First-principles data

Within DFT-PBEsol, KLaZrNbO6 (space group F-43m) (at 2.5 GPa) is found to have a unit-cell parameter a of 8.089 Å, a crystallographic density D_x of 5.750 g/cm³, an average nearest-neighbour interatomic distance of 2.166 Å, a distance from lanthanum to the closest atom in its first coordination shell of 2.860 Å, a longest La–neighbour distance in the first coordination sphere of 2.860 Å and a ΔV/V of -1.316 %.
Within DFT-PBEsol, GeSi5C6 (space group P3m1) is found to have a unit-cell parameter a of 3.102 Å, a c of 15.24 Å, a crystallographic density D_x of 3.728 g/cm³, an average nearest-neighbour interatomic distance of 1.892 Å, a distance from carbon to the closest atom in its first coordination shell of 1.883 Å and a longest C–neighbour distance in the first coordination sphere of 1.983 Å.
Within PBE+D3(BJ), ordered W0.5Mo0.5S1.25Se0.75 (space group Cm, #8) is found to have a unit-cell parameter a of 25.39 Å, a length of lattice vector b of 3.201 Å, a c of 5.536 Å, a crystallographic density D_x of 7.224 g/cm³, an average nearest-neighbour interatomic distance of 2.432 Å and a conventional-cell β of 102.2 °.
RuCo3Si8 (space group Cmmm, #65) (-0.75% equibiaxial strain in (001)) was studied in DFT-PBEsol, where its unit-cell parameter a equals 7.520 Å, its length of lattice vector b equals 10.86 Å, its c equals 3.814 Å, its crystallographic density D_x equals 5.357 g/cm³, its average nearest-neighbour interatomic distance equals 2.302 Å and its distance from ruthenium to the closest atom in its first coordination shell equals 2.402 Å.
Within DFT-PBEsol, ordered ZnIn0.5Al1.5O4 (space group R-3m, #166) is found to have a unit-cell parameter a of 5.798 Å, a c of 14.82 Å, a crystallographic density D_x of 5.246 g/cm³ and an average nearest-neighbour interatomic distance of 1.948 Å.
FeCoPtNi (space group Pmmm) was studied in DFT-PBEsol, where its unit-cell parameter a equals 3.590 Å, its length of lattice vector b equals 3.616 Å, its c equals 3.695 Å, its crystallographic density D_x equals 12.76 g/cm³, its average nearest-neighbour interatomic distance equals 2.548 Å and its distance from nickel to the closest atom in its first coordination shell equals 2.548 Å.
Within DFT-PBEsol, InGaAlSb3 (space group P3m1, #156) is found to have a unit-cell parameter a of 4.430 Å, a c of 10.86 Å, a crystallographic density D_x of 5.192 g/cm³, an average nearest-neighbour interatomic distance of 2.681 Å, a distance from gallium to the closest atom in its first coordination shell of 2.658 Å and a longest Ga–neighbour distance in the first coordination sphere of 2.688 Å.
Within DFT-PBE, LuTaO4 (space group P-4m2, #115) (external pressure of 15 GPa) is found to have a unit-cell parameter a of 3.511 Å, a c of 5.201 Å, a crystallographic density D_x of 10.88 g/cm³, an average nearest-neighbour interatomic distance of 2.075 Å, a distance from lutetium to the closest atom in its first coordination shell of 2.135 Å and a longest Lu–neighbour distance in the first coordination sphere of 2.135 Å. Experimentally, LuTaO4 (phase not stated) at ambient pressure has a density of 9.75 g/cm³.
Within DFT-PBEsol, TaCr4C5 (space group R-3m, #166) (spin-unpolarized) is found to have a unit-cell parameter a of 2.943 Å, a c of 35.02 Å, a crystallographic density D_x of 8.515 g/cm³ and an average nearest-neighbour interatomic distance of 2.035 Å.
Within DFT-r2SCAN, ScRuGe (space group P-62m) (-2.4% biaxial strain in the (0001) plane) is found to have a unit-cell parameter a of 6.795 Å, a c of 3.566 Å, a crystallographic density D_x of 7.638 g/cm³, an average nearest-neighbour interatomic distance of 2.581 Å, a distance from scandium to the closest atom in its first coordination shell of 2.729 Å and a longest Sc–neighbour distance in the first coordination sphere of 2.994 Å. As measured, unstrained ScRuGe (P-62m) has a = 6.948 Å (Guinier powder X-ray diffraction).
GaAl5P6 (space group Cm) (+3% biaxial strain in the (100) plane) was studied in DFT-PBEsol, where its unit-cell parameter a equals 16.36 Å, its length of lattice vector b equals 3.982 Å, its c equals 7.963 Å, its crystallographic density D_x equals 2.576 g/cm³, its average nearest-neighbour interatomic distance equals 2.389 Å and its distance from aluminum to the closest atom in its first coordination shell equals 2.388 Å.
Cr5Te8 (space group P-3m1, #164) (external pressure of 0.5 GPa) was studied in DFT-PBE, where its unit-cell parameter a equals 7.859 Å, its c equals 6.103 Å, its crystallographic density D_x equals 6.515 g/cm³, its average nearest-neighbour interatomic distance equals 2.723 Å, its distance from chromium to the closest atom in its first coordination shell equals 2.710 Å and its longest Cr–neighbour distance in the first coordination sphere equals 3.052 Å.
Nb4FeSi (space group P4/mcc, #124) was studied in DFT-PBE, where its unit-cell parameter a equals 6.194 Å and its c equals 5.098 Å.
Within DFT-PBE, Fe6PbCSn3 (space group P63/mmc) is found to have a unit-cell parameter a of 5.415 Å and a c of 13.43 Å.
Within DFT-PBEsol, Cu2CoSnSe4 (space group I-42m) (+1.2% biaxial strain in the (110) plane) is found to have a unit-cell parameter a of 5.632 Å, a c of 11.17 Å, a crystallographic density D_x of 5.821 g/cm³, an average nearest-neighbour interatomic distance of 2.383 Å, a distance from tin to the closest atom in its first coordination shell of 2.630 Å and a longest Sn–neighbour distance in the first coordination sphere of 2.645 Å. Experiment gives unstrained Cu2CoSnSe4 (tetragonal, I-42m) a = 5.671 Å and a density of 5.6699 g/cm³ (X-ray density).
MnTe (space group I-4m2) (at 3 GPa) was studied in DFT-PBEsol, where its unit-cell parameter a equals 4.338 Å, its crystallographic density D_x equals 5.516 g/cm³, its average nearest-neighbour interatomic distance equals 2.615 Å, its distance from tellurium to the closest atom in its first coordination shell equals 2.615 Å, its longest Te–neighbour distance in the first coordination sphere equals 2.615 Å and its ΔV/V equals -6.161 %. Experiment gives MnTe (hexagonal, P63/mmc) at ambient pressure a density of 6 g/cm³ (298 K).
Within DFT-PBEsol, Lu2Si2O7 (space group C2/m) (+1.2% uniaxial strain along [100]) is found to have a unit-cell parameter a of 6.826 Å, a length of lattice vector b of 8.804 Å, a c of 4.717 Å, a crystallographic density D_x of 6.203 g/cm³, an average nearest-neighbour interatomic distance of 1.740 Å and a distance from oxygen to the closest atom in its first coordination shell of 1.634 Å. In experiments on Lu2Si2O7 (C2/m), a = 6.762, b = 8.835, c = 4.711 Å (293 K, X-ray diffraction, on the paper's own axes). In experiments on unstrained Lu2Si2O7 (thortveitite type, monoclinic, C2/m), the density is 6.23 g/cm³.
Within DFT-PBEsol, Ag2CuTi (space group P4/mmm, #123) (external pressure of 16 GPa) is found to have a unit-cell parameter a of 3.754 Å, a c of 4.017 Å, a crystallographic density D_x of 9.597 g/cm³ and an average nearest-neighbour interatomic distance of 2.655 Å.
layered alpha-LiAlO2 (+1% equibiaxial strain in (0001)) was studied in DFT-PBEsol, where its unit-cell parameter a equals 2.831 Å, its c equals 14.15 Å, its crystallographic density D_x equals 3.342 g/cm³, its average nearest-neighbour interatomic distance equals 1.973 Å, its distance from lithium to the closest atom in its first coordination shell equals 2.115 Å and its longest Li–neighbour distance in the first coordination sphere equals 2.115 Å. Experimentally, unstrained LiAlO2 (α, NaHF2 type, R-3m) has a = 2.801, c = 14.214 Å. Experimentally, unstrained LiAlO2 (α, R-3m) has a density of 3.401 g/cm³.
Within DFT-PBEsol, alpha-CsPbI3 (space group Pm-3m) is found to have a unit-cell parameter a of 6.256 Å, a crystallographic density D_x of 4.888 g/cm³, an average nearest-neighbour interatomic distance of 3.387 Å and a minimum pair distance r_min around Pb sites of 3.128 Å. When it is measured, a = 6.289 Å (cubic perovskite).
X1-Lu2SiO5 (-2.25% equibiaxial strain in (001)) was studied in DFT-PBE, where its unit-cell parameter a equals 8.923 Å, its length of lattice vector b equals 6.448 Å, its c equals 6.833 Å, its crystallographic density D_x equals 7.793 g/cm³, its average nearest-neighbour interatomic distance equals 1.837 Å and its distance from silicon to the closest atom in its first coordination shell equals 1.623 Å. When Lu2SiO5 (P21/c) is measured, a = 8.987, b = 6.706, c = 6.595 Å (X-ray diffraction, on the paper's own axes). When unstrained Lu2SiO5 (C2/c) is measured, the density is 7.4 g/cm³ (298 K, Ce-activated).
ZrTaNb4N6 (space group P3m1, #156) (external pressure of 5 GPa) was studied in DFT-PBE, where its unit-cell parameter a equals 3.132 Å, its c equals 15.28 Å, its crystallographic density D_x equals 9.312 g/cm³, its average nearest-neighbour interatomic distance equals 2.200 Å, its distance from zirconium to the closest atom in its first coordination shell equals 2.254 Å and its longest Zr–neighbour distance in the first coordination sphere equals 2.277 Å.
La2WTe6 (space group R-3, #148) (external pressure of 1.5 GPa) was studied in DFT-PBE, where its unit-cell parameter a equals 7.819 Å, its c equals 15.47 Å, its crystallographic density D_x equals 7.465 g/cm³ and its average nearest-neighbour interatomic distance equals 2.839 Å.
Within DFT-PBE, PbAl2SnO6 (space group I-42m, #121) (external pressure of 10 GPa) is found to have a unit-cell parameter a of 5.252 Å, a c of 7.479 Å, a crystallographic density D_x of 7.662 g/cm³, an average nearest-neighbour interatomic distance of 1.987 Å and an average Sn-site bond length (4 nearest neighbors) of 2.106 Å.
Within DFT-PBE, Cd6S3Se2Te (space group P4/mmm, #123) (external pressure of 2 GPa) is found to have a unit-cell parameter a of 3.995 Å, a c of 16.93 Å, a crystallographic density D_x of 6.493 g/cm³, an average nearest-neighbour interatomic distance of 2.767 Å, a distance from sulfur to the closest atom in its first coordination shell of 2.773 Å and a longest S–neighbour distance in the first coordination sphere of 2.915 Å.
Bi2TiAlO6 (space group P4/mmm, #123) (external pressure of 6 GPa) was studied in DFT-PBE, where its unit-cell parameter a equals 3.856 Å, its c equals 7.685 Å, its crystallographic density D_x equals 8.556 g/cm³, its average nearest-neighbour interatomic distance equals 2.054 Å, its distance from bismuth to the closest atom in its first coordination shell equals 2.644 Å and its longest Bi–neighbour distance in the first coordination sphere equals 2.802 Å.
Within DFT-PBEsol, BaSrRu2O6 (space group Imm2) (at 10 GPa) is found to have a unit-cell parameter a of 5.480 Å, a length of lattice vector b of 7.752 Å, a c of 5.531 Å, a crystallographic density D_x of 7.394 g/cm³, an average nearest-neighbour interatomic distance of 2.067 Å and a distance from oxygen to the closest atom in its first coordination shell of 1.948 Å.
MnP-type PdGe (space group Pnma, #62) (uniaxial [001] strain of -1.5%) was studied in DFT-PBE, where its unit-cell parameter a equals 5.862 Å, its length of lattice vector b equals 3.610 Å, its c equals 6.252 Å, its crystallographic density D_x equals 8.988 g/cm³, its average nearest-neighbour interatomic distance equals 2.519 Å and its distance from germanium to the closest atom in its first coordination shell equals 2.519 Å. Measurements on PdGe (Pnma) find a = 5.8, b = 3.5 Å (powder, X-ray diffraction, on the paper's own axes).
Within DFT-PBEsol, InScMn2O6 (space group P-3m1, #164) (FM state) is found to have a unit-cell parameter a of 3.357 Å, a c of 11.51 Å, a crystallographic density D_x of 5.405 g/cm³ and an average nearest-neighbour interatomic distance of 1.963 Å.
Within DFT-PBEsol, a sheet of GeSe (uniaxial strain of +0.75% parallel to the shortest primitive vector) is found to have a unit-cell parameter a of 3.971 Å, a length of lattice vector b of 4.030 Å, an average nearest-neighbour interatomic distance of 2.504 Å, a thickness between the outermost atoms of 2.651 Å, a distance from selenium to the closest atom in its first coordination shell of 2.504 Å and a longest Se–neighbour distance in the first coordination sphere of 2.680 Å.
TiPt3SSe7 (space group Pm, #6) (external pressure of 1 GPa) was studied in r²SCAN+D3(BJ), where its unit-cell parameter a equals 6.242 Å, its length of lattice vector b equals 3.648 Å, its c equals 10.92 Å, its crystallographic density D_x equals 8.136 g/cm³, its average nearest-neighbour interatomic distance equals 2.464 Å and its distance from selenium to the closest atom in its first coordination shell equals 2.484 Å.
Zn2NiO3 (space group P-3m1) (-1% biaxial strain in the (0001) plane) was studied in DFT-PBE, where its unit-cell parameter a equals 3.009 Å, its c equals 7.475 Å, its crystallographic density D_x equals 6.727 g/cm³, its average nearest-neighbour interatomic distance equals 2.132 Å, its distance from zinc to the closest atom in its first coordination shell equals 2.146 Å and its longest Zn–neighbour distance in the first coordination sphere equals 2.150 Å.